PBE+D3 gives Cd3 Se1 Te2 (space group P3m1) (at 3 GPa) (remark: without LO-TO splitting) a highest-frequency Γ mode without LO–TO splitting of 200 cm⁻¹.
GGA-PBEsol predicts that C1 P2 Ti4 (space group P$\bar{6}$2m) has a heat of formation of -1.17 eV per atom.
MACE-MPA-0 (machine-learned potential) gives Cl6 In1 Li1 Tl2 (space group P$\bar{3}$m1) a heat of formation of -1.34 eV per atom.
LDA gives ordered Zr$_{0.25}$Ti$_{0.75}$Si$_{0.5}$Ge$_{0.5}$ (space group Pm) (+1.6% biaxial strain in the (010) plane) an electronic density of states near the Fermi level (within about 0.2 eV) of 0.441 states/eV per atom.
PET-OMAD-S (machine-learned potential) gives Ti2CdPb (space group Imma) a modulus of rigidity (Hill average) of 38.19 GPa, a Young's modulus E in the Hill approximation of 101.0 GPa, a max. Γ phonon freq. (computed cell) of 239.3 cm⁻¹ and a ΔE relative to the Pmmm configuration of -9.752 meV atom⁻¹.
MACE-MPA-0 (machine-learned potential) gives Cd2SSe (space group P3m1) an elastic modulus C$_{44}$ of 11.96 GPa, a Poisson's ratio (Hill) of 0.358, a polycrystalline P-wave velocity of 3.561 km s⁻¹, a polycrystalline transverse sound velocity of 1.675 km s⁻¹ and an elastic Debye temperature θ$_{D}$ of 184.3 K.
GGA-PBEsol predicts that InAlBi2 (space group R3m) (remark: doubtful) has an electronic density of states near the Fermi level (within about 0.2 eV) of 0.043 states/eV per atom.
LDA predicts that anatase VO$_{2}$ (on the lattice of TiO2) has an electronic density of states near the Fermi level (within about 0.2 eV) of 0.771 states/eV per atom, a DOS spin polarization near E$_{F}$ of 97.29 % and a largest local spin magnetic moment μ$_{spin}$ of 1.029 μ_B.
LDA predicts that Pb2TiTaO6 (space group P4/mmm) (-0.5% uniaxial strain along [100]) has an electronic density of states near the Fermi level (within about 0.2 eV) of 0.293 states/eV per atom.
r²SCAN gives O3 Ti1 Y1 (space group R3c) a net magnetization of 0.20 μB/atom. Experimentally, O3 Ti1 Y1 (orthorhombic GdFeO3-type perovskite, Pnma) has a saturation moment per atom of 0.16 μB (single crystal, magnetometry).
PET-OMat-S (machine-learned potential) predicts that Ni1 Si1 (space group Pmmn) (-2.25% uniaxial strain along [100], other dimensions held) has a min. optical phonon freq. at Γ (imag. as negative) of 191.2 cm⁻¹.
WC gives Ba1 Cd2 P2 (space group P$\bar{3}$m1) (-0.5% biaxial strain in the (11-20) plane) an effective mass of electrons of 0.06 m_0.